* Hf$_{4}$P (space group No. 221): LDA lowest zone-center optical phonon frequency (negative if imaginary) -57.37 1/cm
* MnFe$_{2}$Al$_{3}$ (space group No. 123): GGA-PBEsol density of states within about 0.2 eV of the Fermi energy 0.956 states/eV per atom, near-E$_{F}$ spin polarization -68.61 %, G$_{VRH}$ 100.4 GPa, VRH Young's modulus 253.0 GPa, c$_{11}$ 257.6 GPa, c$_{12}$ 131.9 GPa
* LaHfNbO$_{6}$ (space group No. 163), +1% biaxial strain in the (0001) plane: r²SCAN static dielectric constant κ 31.2
* CrB-type niobium monoboride (space group No. 63): SCAN+rVV10 density of states within about 0.2 eV of the Fermi energy 0.222 states/eV per atom, ⟨v$_{F}$⟩ 6.242 10⁵ m/s
* Ga3BP4 (space group R3m), +2% uniaxial strain along [0001]: r²SCAN (remark: doubtful) static dielectric constant κ 11.2
* Ta2V2CN (space group P3m1): GGA-PBEsol calculated bandgap 0.00 eV
* CaCdNH (space group P63mc): SevenNet-0 (machine-learned potential) lowest zone-center optical phonon frequency (negative if imaginary) 32.72 1/cm
* CaGa$_{2}$Te$_{4}$ (space group No. 111): AK13 electron effective mass 0.35 m₀
* CaZnSn (space group P63/mmc), on the lattice of BaZnSn: r²SCAN-L density of states within about 0.2 eV of the Fermi energy 0.324 states/eV per atom
* In$_{2}$Al$_{3}$GaAs$_{4}$P$_{2}$ (space group No. 8), at 2 GPa: PET-OMat-S+D3(BJ) (machine-learned potential) lowest zone-center optical phonon frequency (negative if imaginary) 16.30 1/cm
* ScCuS$_{2}$ (space group No. 160): r²SCAN calculated minimum direct band gap 1.699 eV; vs expt.: ScCuS2 (P3m1): smallest direct gap 2.3 eV (optical absorption)
* WAlO$_{4}$ (space group No. 12): HSE calculated minimum direct band gap 2.403 eV
* MoNi$_{2}$Ru (space group No. 123): GGA-PBEsol calculated bandgap 0.00 eV
* KMgPCl$_{6}$ (space group No. 149), +3.6% biaxial strain in the (10-10) plane: SevenNet-0+D3(BJ) (machine-learned potential) strain energy -45.03 meV atom⁻¹, direction-averaged in-plane stress σ$_{ip}$ (positive for tension) 0.174 GPa
* Ta10CoIr (space group C2/m): r²SCAN+rVV10 magnetic moment 0.07 μB/atom
* ZnGa$_{2}$SiAs$_{4}$ (space group No. 121), -1% biaxial strain in the (100) plane: OFR2 atomic volume 21.6 Å3/atom
* AgTlGeBr6 (space group P312): GGA-PBEsol lowest zone-center optical phonon frequency (negative if imaginary) 12.07 1/cm
* ZrPtIn (space group P-62m): GGA-PBEsol theoretical density 11.61 g cm⁻³, avg. NN distance r$_{NN}$ 2.773 Å, unit-cell parameter a 7.412 Å, c-axis lattice parameter 3.619 Å, mean In-site bond distance (CN = 4) 2.716 Å
* Ba$_{2}$CaSiO (space group No. 12): PBEsol+D3(BJ) calculated bandgap 0.00 eV
* Ru$_{2}$Pt$_{3}$ (space group No. 166), +0.8% biaxial strain in the (0001) plane: PET-OMat-S (machine-learned potential) atomic volume 15.0 Å3/atom
* Rh$_{3}$Mg$_{2}$In (space group No. 164): GGA-PBEsol density of states within about 0.4 eV of the Fermi energy 0.528 states/eV per atom, G$_{VRH}$ 74.65 GPa, VRH Young's modulus 191.6 GPa, maximum zone-centre vibrational frequency of the computational cell 305.2 1/cm, mixing energy relative to RhIn and RhMg in the Pm-3m structure -81.42 meV atom⁻¹, polycrystalline Poisson's ratio ν (Hill average) 0.283
* In$_{3}$BPSb$_{3}$ (space group No. 160), on the lattice of In3BAsSb3: r²SCAN avg. NN distance r$_{NN}$ 2.555 Å, mean P-site bond distance (CN = 4) 2.614 Å
* Ga$_{5}$P$_{4}$Sb (space group No. 44): GGA-PBEsol incompressibility 76 GPa
* orthorhombic CuGeO3 (space group Pmma), -1% biaxial strain in the (001) plane: rVV10 (remark: not the ground state; without LO-TO splitting) maximum zone-center phonon frequency (no LO-TO splitting) 782 1/cm; vs expt.: unstrained CuGeO3 (orthorhombic, non-dimerized, Pmma): highest zone-centre phonon 890.9 cm⁻¹ (single crystal, inelastic neutron scattering)